Calculated properties

| formula | space group | system | functional | remark | result | experimental value |
|---|---|---|---|---|---|---|
| Ti3Si | Cmcm | - | DFT (r2SCAN) | - | electronic DOS in a window of about ±0.2 eV centered on the Fermi energy 0.647 states/eV per atom | - |
| Zn2Hg2MgTe5 | Imm2 | - | AM05 | - | effective mass of electrons 0.05 mₑ | - |
| CrB-type NbB | - | under uniaxial strain of +1% in the [100] direction | DFT (r2SCAN) | - | volume 11.5 Å3/atom | unstrained NbB (Cmcm): volume 11.39 Å³/atom (diffraction) |
| K3TeO4F | P-43m | - | DFT (PBEsol) | - | volume 20.1 Å3/atom | - |
| CuNiSn | P-62m | - | DFT (r2SCAN) | - | D_calc 9.051 g/cc; average distance from each atom to its closest neighbor 2.568 Å; cell parameter a 7.185 Å; unit cell dimension c 2.966 Å; mean Cu-site bond distance (CN = 13) 2.806 Å | - |
| AlIn7Sb8 | Pmm2 | under uniaxial strain of -4.5% in the [001] direction | DFT (PBEsol) | - | volume 26.3 Å3/atom | - |
| TaHfS2Se2 | - | atomically thin sheet | r2SCAN+SOC | - | electronic DOS in a window of about ±0.2 eV centered on the Fermi energy 0.347 states/eV per atom | - |
| F | I4/m | external pressure of 2 GPa | r2SCAN+D3(BJ) | - | harmonic average of the effective mass of holes over crystal directions 4.577 mₑ | - |
| Pt3Fe3Mn2 | R-3m | - | vdW-DF2 | not the ground state | magnetic moment per atom 1.89 Bohr magnetons per atom | - |
| Mg2Ba2Sb3 | C2/m | under uniaxial strain of -0.5% in the [001] direction | rMS-RPBEl | - | calculated lowest direct bandgap 0.480 eV | - |
| chalcopyrite InCuTe2 | - | - | hybrid DFT (HSE06) | - | volume 30.5 Å3/atom | volume 29.33 Å³/atom (diffraction) |
| GaInPd4Nb2 | Pmmm | - | SevenNet-l3i5 (machine-learned potential) | - | volume 16.7 Å3/atom | - |
| CdBe4S2Se3 | I-4m2 | - | DFT (PBEsol) | - | D_calc 4.231 g/cc; average distance from each atom to its closest neighbor 2.213 Å; cell parameter a 3.634 Å; unit cell dimension c 26.72 Å; mean Be-site bond distance (CN = 4) 2.183 Å | - |
| GaSb | P4_2/mnm | - | r2SCANh | - | calculated lowest direct bandgap 0.861 eV | GaSb (sphalerite, F-43m): band gap 0.72 eV |
| Si3Ge5 | P-43m | - | GFN1-xTB (tight binding) | - | frequency of the lowest Γ-point optical mode (negative values denote imaginary frequencies) 69.87 cm⁻¹ | - |
| CuPt12Fe3 | P4/mmm | - | hybrid DFT (HSE06) | not the ground state | magnetic moment per atom 1.03 Bohr magnetons per atom | - |